DFT results

Within GGA-PBEsol, ordered Mg0.5Zn0.5S [R-3m] is found to have an average volume per atom of 22 Å^3/atom. HfPtPdAg [I-4m2] was studied in r2SCAN+rVV10, where its average volume per atom equals 16 Å^3/atom. ordered In0.4Al0.6P [I-4m2] (pressure: 3 GPa) was studied in OFR2, where its average volume per atom equals 22 Å^3/atom. Within PET-OMAD-S (machine-learned potential), ordered Mg0.5Hg0.5S [P3m1] (uniaxially strained by +1.5% along [1-100]) is found to have an average volume per atom of 24 Å^3/atom. Within r2SCAN+rVV10, Pb3Sn3Se2S4 [P1] is found to have an average volume per atom of 27 Å^3/atom. Pb2ClF5 [I4mm] was studied in GGA-PBEsol, where its average volume per atom equals 24 Å^3/atom. Ca2AgCd [P4/mmm] was studied in r²SCAN, where its average volume per atom equals 26 Å^3/atom. Within HSE06, Mo2CuGa [Pmmm] is found to have an average volume per atom of 14 Å^3/atom. HfVSe2Te2 [P-3m1] was studied in r2SCAN+D3(BJ), where its average volume per atom equals 25 Å^3/atom. SnZn4Se5 [Imm2] (+1% biaxial strain in the (001) plane) was studied in r²SCAN, where its average volume per atom equals 25 Å^3/atom. Within MACE-MPA-0 (machine-learned potential), Sc3CoAl3Sn2 [P-62m] is found to have an average volume per atom of 19 Å^3/atom. Within MACE-MPA-0 (machine-learned potential), Ag5Pt [Pmmm] is found to have an average volume per atom of 17 Å^3/atom. Within MACE-MPA-0 (machine-learned potential), Pb2SnCdSe4 [Pm] is found to have an average volume per atom of 33 Å^3/atom. Within HSE12s, CrAlCl6 [R-3] is found to have an average volume per atom of 21 Å^3/atom. In the lab, ScAlO3 (Pnma) shows a volume of 9.30 Å³/atom (293 K, diffraction). Within PET-OMAD-S (machine-learned potential), ScAlO3 (scandium aluminate) [R3c] is found to have an average volume per atom of 10 Å^3/atom. Within HSE06, KRb2Cu3As2 [R-3m] is found to have an average volume per atom of 28 Å^3/atom.